DFT results

crystal, space group, case, functional, remark, result, experimental value
c-Si(001), -, 20.4 Å thick hydrogen-passivated film, DFT-PBEsol, -, surface formation energy with respect to the bulk and H2 molecules 0.498 J/m², -
Sb2SSeTe, "R3m, #160", -, PBE+D3(BJ), -, lowest zone-center optical phonon frequency (negative if imaginary) 57.56 1/cm, -
rhombohedral CrCl3, "R-3, #148", -, DFT (LDA), doubtful, hole conductivity effective mass (directional harmonic mean) 2.619 mₑ, -
ordered W0.5Mo0.5Se2, "P-6m2, #187", "neutral V_Se (next to 3 W), 24-atom simulation cell", HSEsol, -, calculated max. energy gap near EF 1.066 eV; calculated energy separation between the highest filled and lowest empty states 1.066 eV, "W0.5Mo0.5Se2 (monolayer, P63/mmc): optical gap 1.57 eV (monolayer, 300 K, photoluminescence)"
Cs2GeCl6(111), "Fm-3m, #225", 11.8 Å thin film, DFT-HSE06, -, calculated minimum direct band gap 3.703 eV, -
W3S4Se2, "Cm, #8", "free-standing 2D crystal, layer count 4", PBE+D3(BJ), doubtful, calculated minimum direct band gap 0.723 eV, -
ordered MoS1.75Se0.25, "Pm, #6", "neutral V_Mo (site 2 of 4), supercell size: 24 atoms, reference: pure elements", DFT-PBE, doubtful: it includes the strain energy of another functional's geometry, E_form 5.65 eV, -
Se3S, "Im-3m, #229", -, DFT-PBEsol, doubtful: the cell and its end members may not have kept one structure, mixing energy relative to Se and S in the Pm-3m structure 7.760 meV atom⁻¹, -